First-principles data

## trigonal Bi$_{3}$Sb$_{3}$Se$_{4}$S$_{2}$ [P3m1, #156], under 4.5 GPa pressure
r²SCAN+D3(BJ) results
cell volume per atom: 25.5 Å³/atom

## rhombohedral NaLuO$_{2}$ [R-3m, #166]
PET-MAD-S 1.6 (machine-learned potential) results
remark: without LO-TO splitting
highest phonon wavenumber at q = 0 (without LO–TO splitting): 476 1/cm

## tetragonal Ba$_{3}$CdP$_{2}$O [P4/mmm, #123]
DFT-PBE results
formation energy: -1.21 eV/atom

## cubic tellurium [Pm-3m, #221], uniaxial [110] strain of -3%
DFT (LDA) results
density of electronic states g(E) within roughly 0.2 eV on either side of the Fermi level: 0.589 states/eV per atom
Fermi velocity averaged over the Fermi surface: 15.11 10⁵ m/s

## epsilon-bismuth sesquioxide, under biaxial strain of +1% in the (100) plane
DFT (r2SCAN) results
cell volume per atom: 18.1 Å³/atom
observed: unstrained Bi2O3 (Pccn): volume = 17.62 Å³/atom (293 K, diffraction)

## triclinic WMo$_{3}$N$_{4}$ [P-1, #2]
DFT-PBE results
density of electronic states g(E) within roughly 0.4 eV on either side of the Fermi level: 0.461 states/eV per atom

## orthorhombic Na$_{2}$CsS$_{3}$ [Amm2, #38]
HSE06@PBE results
calculated minimum direct energy gap: 2.697 eV

## face-centered cubic iridium
DFT (r2SCAN) results
cell volume per atom: 14.3 Å³/atom
observed: volume = 14.15 Å³/atom (diffraction)

## cubic lead nickel tungstate [Fm-3m, #225], uniaxial [001] strain of -2%
DFT-PBEsol results
cell volume per atom: 12.2 Å³/atom

## orthorhombic RhCo$_{2}$Ni [Pmm2, #25]
PET-OMat-S (machine-learned potential) results
cell volume per atom: 11.8 Å³/atom

## Al$_{2}$TeSe, freestanding sheet
DFT-PBEsol results
in-plane ⟨Y$_{2D}$⟩: 62.40 N/m

## tetragonal SrPbSi$_{2}$O$_{6}$ [P4/mmm, #123]
DFT-PBE results
conduction-band effective mass: 0.29 m_0

## rock-salt AgCl [Fm-3m]
DFT-PBEsol results
hole effective mass (harmonic mean over directions): 0.629 m_0

## monoclinic Ga$_{3}$AlP$_{2}$As$_{2}$ [Cm, #8], uniaxial [001] strain of +1.5%
PBE+D3(BJ) results
calculated band-gap energy: 1.09 eV

## tetragonal SnCdS$_{2}$ [P4/mmm, #123]
DFT-PBEsol results
remark: doubtful
Fermi velocity averaged over the Fermi surface: 6.656 10⁵ m/s

## trigonal MgTl$_{2}$C$_{2}$ [P-3m1, #164]
PET-OMAD-S (machine-learned potential) results
elastic stiffness c44: 12.22 GPa
isotropic Poisson ratio (VRH): 0.375
longitudinal sound velocity v$_{l}$ (polycrystalline): 3.043 km/s
transverse elastic wave velocity in the polycrystal: 1.360 km/s
Θ$_{D}$ (elastic): 179.3 K

## hexagonal TiSiC$_{2}$ [P6$_{3}$mc, #186], under biaxial strain of -2% in the (0001) plane
DFT-PBEsol results
cell volume per atom: 11.3 Å³/atom

## wurtzite AlN [P63mc], -1% uniaxial strain along [11-20]
PET-MAD-S 1.6 (machine-learned potential) results
remark: without LO-TO splitting
highest phonon wavenumber at q = 0 (without LO–TO splitting): 737 1/cm
observed: AlN (F-43m): highest zone-centre phonon = 646 cm⁻¹ (film, infrared spectroscopic ellipsometry)

## 3R-niobium(IV) sulfide [R3m, #160], shear strain of +1.5% between the [0001] and [11-20] directions
GFN1-xTB (tight binding) results
density of electronic states g(E) within roughly 0.2 eV on either side of the Fermi level: 1.401 states/eV per atom
Fermi velocity averaged over the Fermi surface: 1.164 10⁵ m/s
strain energy: -0.195 meV atom⁻¹
shear stress τ: -0.221 GPa

## rhombohedral dichromium tritelluride [R-3, #148]
DFT (r2SCAN) results
density of electronic states g(E) within roughly 0.2 eV on either side of the Fermi level: 0.236 states/eV per atom
near-E$_{F}$ spin polarization: 74.42 %
maximum local spin moment: 3.455 Bohr magnetons
observed: Cr2Te3 (P-31c): ordered moment = 2.1 μB (for Cr, neutron diffraction)

## monoclinic W$_{2}$Mo$_{2}$Se$_{3}$Te$_{5}$ [Pm, #6], uniaxial [010] strain of +0.5%
optB88-vdW results
density of electronic states g(E) within roughly 0.4 eV on either side of the Fermi level: 0.336 states/eV per atom

## tetragonal In$_{2}$PAs [P-4m2, #115]
PBE+D3 results
cell volume per atom: 27.4 Å³/atom

## zinc blende ZnS, under biaxial strain of -1% in the (001) plane
Stillinger-Weber (force field) results
strain energy: 1.156 meV atom⁻¹
average in-plane stress (σ$_{xx}$ + σ$_{yy}$)/2 (tensile > 0): -0.982 GPa

## orthorhombic sodium trifluorozincate [Pnma, #62], under biaxial strain of -3% in the (001) plane
HSE06@PBE results
calculated band-gap energy: 6.48 eV